Simulation summary

monoclinic ordered Ga₀.₇₅Al₀.₂₅As [Cm, monoclinic] by DFT (LDA) => theoretical density 5.010 g cm⁻³, average nearest-neighbor distance 2.430 angstrom, cell length a 14.75 angstrom, lattice parameter b 3.964 angstrom, unit cell dimension c 6.860 angstrom, β angle of the conventional unit cell 117.7 deg
trigonal Al₄Ga₂N₃Sb₃ [P3m1, trigonal], P = 0.5 GPa by r²SCAN+rVV10 => (V − V_0)/V_0 -0.746 %
rhombohedral O₆SiSnZn₂ [R3, rhombohedral] by rigid-ion Morse (force field) => volume per atom 10.1 Å3/atom
trigonal Au₃In₄Sn₂ [P3m1, trigonal] by PET-OMat-S (machine-learned potential) => elastic tensor component C44 14.78 GPa, Poisson's ratio from the Hill-averaged bulk and shear moduli 0.338, polycrystalline longitudinal sound velocity 2.607 km s⁻¹, polycrystalline shear wave velocity 1.290 km s⁻¹, Debye characteristic temperature from elastic data 146.9 K
tetragonal BaO₆SrZr₂ [P4/mmm, tetragonal] by LAK (remark: doubtful: it includes the strain energy of another functional's geometry) => E − E(Amm2) 0.01 meV per atom
rhombohedral AlAsInSb [R3m, rhombohedral], strained +6.75% in shear between [0001] and [112̄0] by DFT-PBE (remark: doubtful) => N(E) within ~0.2 eV of E_F 0.037 states/eV per atom
monoclinic Cu₅In₃O₄ [Cm, monoclinic], P = 2.5 GPa by DFT-r2SCAN => maximum first-shell bond length around copper 1.874 angstrom, (V − V_0)/V_0 -3.165 %
rhombohedral CdPbSe₂ [R3̄m, rhombohedral] by DFT-PBEsol => theoretical density 7.849 g cm⁻³, average nearest-neighbor distance 2.888 angstrom, cell length a 4.156 angstrom, unit cell dimension c 20.26 angstrom, ⟨d_NN⟩ (Cd site, 6-fold coordination) 2.839 angstrom
tetragonal ordered Hf₀.₅Zr₀.₅O₂ [P4̄m2, tetragonal], +2.4% biaxial strain in (001), no Poisson relaxation by DFT (LDA) => strain-induced change in total energy 23.88 meV per atom, mean in-plane stress (negative in compression) 14.17 GPa
tetragonal O₃W [P4/nmm, tetragonal] by PET-OMat-S (machine-learned potential) => volume per atom 14.3 Å3/atom; vs measured: volume = 13.83 Å³/atom (diffraction)
Ta2As3 [Pnma] by PET-OMAD-S (machine-learned potential) (remark: without LO-TO splitting) => ω_max(Γ) 266 cm-1
ε-InSe [P6̄m2, hexagonal] by PBE+D3(BJ) => Hill-averaged shear modulus G_H 14.93 GPa, Young's modulus (Voigt–Reuss–Hill average) 37.83 GPa, E − E(R3m) 0.32 meV per atom, Poisson's ratio from the Hill-averaged bulk and shear moduli 0.267
trigonal ordered WSe₀.₅Te₁.₅ [P3m1, trigonal], -2.4% biaxial strain parallel to (0001) by PBE+D3(BJ) (remark: doubtful) => mean high-frequency relative permittivity 16.58, long-wavelength index of refraction (isotropic average) 4.072
orthorhombic F₄K₂OTe [Cmcm, orthorhombic], P = 4.5 GPa by DFT-r2SCAN => cell length a 6.082 angstrom, lattice parameter b 12.49 angstrom, unit cell dimension c 6.426 angstrom, theoretical density 4.052 g cm⁻³, average nearest-neighbor distance 2.139 angstrom, shortest Te nearest-neighbour distance 1.787 angstrom; vs measured: F4K2OTe (Cmcm): a = 6.3, b = 13.989, c = 6.517 Å (diffraction, on the paper's own axes)
cubic Ba₂O₆TiZr [Fm3̄m, cubic], +2% biaxial strain parallel to (001) by DFT-r2SCAN => strain-induced change in total energy 11.31 meV per atom, mean in-plane stress (negative in compression) 6.330 GPa
hexagonal Ag₄ClN [P6̄m2, hexagonal] by DFT-r2SCAN (remark: doubtful: it includes the strain energy of another functional's geometry) => formation energy 0.63 eV/atom
cubic Se [Pm3̄m, cubic], +2.4% biaxial strain parallel to (001) by DFT (LDA) => N(E) within ~0.2 eV of E_F 0.509 states/eV per atom
trigonal Re₄SSeTe₆ [P3m1, trigonal] by rev-vdW-DF2 => N(E) within ~0.4 eV of E_F 0.846 states/eV per atom, near-E_F spin polarization 7.25 %, maximum atom-resolved spin moment 0.351 μB
trigonal ordered InSe₀.₇₅S₀.₂₅ [P3m1, trigonal] by DFT (LDA) => calculated direct gap E_g,dir 0.231 eV
orthorhombic AlCu₂Sb [Pmn2₁, orthorhombic], fixed Ni₂AlSb cell by DFT-PBE => average nearest-neighbor distance 2.510 angstrom, avg. 1NN shell distance (Cu site) 2.656 angstrom
tetragonal BaO₆Sc₂Sn [P4/mmm, tetragonal] by PET-OMat-S (machine-learned potential) => lowest q = 0 optical phonon frequency ν_opt (minus sign if imaginary) -168.6 cm-1
rock-salt CdTe, -0.5% biaxial strain parallel to (001) by DFT-r2SCAN => average Fermi velocity 4.628 10⁵ m/s, strain-induced change in total energy 0.491 meV per atom, mean in-plane stress (negative in compression) -0.531 GPa
tetragonal Cu₂Sb [P4/nmm, tetragonal], -1.5% biaxial strain parallel to (001) by PET-OMAD-S (machine-learned potential) => strain-induced change in total energy 2.886 meV per atom, mean in-plane stress (negative in compression) -1.993 GPa
rhombohedral AlCNbTi [R3m, rhombohedral], fixed TiNbCSi cell by DFT-PBE => calculated band-gap energy 0.00 eV
hexagonal ordered Sn₀.₅Ge₀.₅ [P6₃/mmc, hexagonal] by DFT-PBEsol (remark: doubtful: it includes the strain energy of another functional's geometry) => E − E(Cm) 73.27 meV per atom
tetragonal BiO₂Y₂ [I4/mmm, tetragonal] by PET-OMAD-S (machine-learned potential) => volume per atom 19.6 Å3/atom
orthorhombic Li₂MnNiO₃ [P2₁2₁2₁, orthorhombic] by DFT-r2SCAN => maximum atom-resolved spin moment 4.330 μB
Sb3AlPAs3 [Pm] by PET-OMAD-S (machine-learned potential) => Hill-averaged shear modulus G_H 25.10 GPa, Young's modulus (Voigt–Reuss–Hill average) 64.27 GPa, Poisson's ratio from the Hill-averaged bulk and shear moduli 0.280, polycrystalline longitudinal sound velocity 3.752 km s⁻¹, polycrystalline shear wave velocity 2.073 km s⁻¹, Debye characteristic temperature from elastic data 241.7 K
tetragonal Fe₂MnNi₂ [I4mm, tetragonal], +2% strain along [001], no Poisson relaxation by SevenNet-l3i5 (machine-learned potential) => strain-induced change in total energy 5.331 meV per atom, uniaxial tensile stress (negative in compression) 8.598 GPa
CO2 [Ima2] by DFT-PBEsol => volume per atom 9.2 Å3/atom; vs measured: CO2 (Pa-3): volume = 14.82 Å³/atom (150 K, diffraction)
Ag7CuNi4Sn4 [Pm], -2% biaxial strain in the (010) plane by DFT-PBE => maximum first-shell bond length around silver 3.101 angstrom, out-of-plane strain normal to (010) 2.105 %
monoclinic GeNiPt₃Si₃ [Pm, monoclinic], -3.6% biaxial strain in (010), no Poisson relaxation by PET-OMat-S (machine-learned potential) => strain-induced change in total energy 47.25 meV per atom, mean in-plane stress (negative in compression) -15.43 GPa